Simulation summary

At the r2SCAN level, a (11-21)-oriented LaLi3Pt2 surface in P6/mmm shows a surface energy γ of 0.82 J m-2.

At the r2SCAN level, a (001)-oriented SiVZr surface in P4/nmm shows a work function φ of 2.82 eV.

According to r2SCAN, AsCaP2 in P-1 has a V/N of 21.3 A^3/atom.

According to r2SCAN, MgRh31 in Pm-3m has a V/N of 13.8 A^3/atom.

According to r2SCAN, BaHfN2 in P4/nmm (remark: without LO-TO splitting) has a highest optical phonon frequency at Γ of 717 cm-1.

According to r2SCAN, Ge5La3 in Fdd2 has a formation enthalpy of -0.85 eV/atom.

According to r2SCAN, a (111)-oriented CSi3 surface in P-4m2 has a surface energy γ of 1.10 J m-2.

According to PBEsol, AlGa2Mg in Pnma has a magnetic moment per atom of 0.00 μ_B/atom.

According to r²SCAN+rVV10, the (116) surface of YPd2Si2 in I4/mmm has a work function φ of 4.10 eV.

According to r2SCAN, N6WZr3 in Cmc21 has an electron density-of-states effective mass of 1.75 m_0, a DOS effective mass m_d* for holes of 4.28 m_0, a minimum interband spacing to the next-higher band over near-edge electron states of 0.42 eV, a lightest principal electron mass of 0.81 m_0, a heaviest principal electron mass of 2.08 m_0 and an energy of the lowest opposite-spin conduction state above the conduction band minimum of 0.00 eV.

According to r2SCAN, Al5Ca2Zn12 in R-3m has a V/N of 16.4 A^3/atom.

According to r²SCAN+U, MoO6Y2 in P212121 has an elastic shear modulus of 51 GPa and a Young modulus of 137 GPa.

According to TASK, ScSrTe4Y in P2/m has a calculated E_g^dir − E_g (TASK) of 0.00 eV.

At the G0W0 with spin-orbit coupling level, double perovskite O6Sr2WZn in P21/c shows a calculated E_g of 4.92 eV.

At the r2SCAN level, Ga7NaSr2 in C222 shows a V/N of 22.0 A^3/atom.

At the G0W0@r²SCAN (with r²SCAN's spin-orbit coupling added) level, AuBa2Bi in Fm-3m shows a calculated E_g^dir (G0W0+SOC) of 1.06 eV and a lowest direct bandgap relative to the fundamental bandgap (one-shot GW with spin-orbit interaction) of 0.29 eV.

According to r²SCAN+rVV10, IrLiSn4 in I4/mcm has an elastic shear modulus of 58 GPa and a Young modulus of 142 GPa.

At the r2SCAN level, a (112)-oriented AlFe6Ge surface in P4/mmm shows an E_ads(O) from r2SCAN of -0.624 eV.

According to r2SCAN, LaPtSr in Pnma has a magnetic moment per atom of 0.00 μ_B/atom.

At the r2SCAN level, Al6Mg4O12Te in I-43m shows a V/N of 14.3 A^3/atom.

At the r²SCAN+rVV10 level, MgZn2Zr in P4/mmm shows a magnetic moment per atom of 0.00 μ_B/atom.

At the r²SCAN+rVV10 level, the (010) surface of SnSi23Se48 in C2 shows a surface energy γ of 0.13 J m-2.

According to r2SCAN, a (010)-oriented GeLa surface in Pnma has a surface energy γ of 0.80 J m-2.

According to r2SCAN, InPd2Th2 in P4/mbm has an elastic shear modulus of 34 GPa and a Young modulus of 92 GPa.

At the r²SCAN+rVV10 level, a (010)-oriented La2Mo2O9 surface in P1 shows a surface energy γ of 0.65 J m-2.

At the r²SCAN+rVV10 level, ordered Mg0.5Hg0.25Cd0.25Te in I-42m shows a V/N of 34.2 A^3/atom.

According to r²SCAN+U, V2SiO4 in C2/m has a magnetic moment per atom of 0.00 μ_B/atom.

According to HSE06, orthorhombic CaMoO3 has a V/N of 11.8 A^3/atom. When CaMoO3 (Pnma) is measured, the volume is 11.84 Å³/atom (diffraction).

At the r²SCAN+rVV10 level, CoGa3N20O56 in C2 shows a formation enthalpy of -0.44 eV/atom.

According to r²SCAN+U, hollandite-type BaO12Ti6 in I4/m has a V/N of 12.1 A^3/atom.

According to r2SCAN, a (110)-oriented Ni7Pt3 surface in Pmm2 has a surface energy γ of 1.81 J m-2.

According to r²SCAN+U, a neutral oxygen monovacancy (V_O) in Ni9O10Zn in P-1 has a total magnetic moment difference (cell with one vacancy minus perfect cell) of 0.00 μB.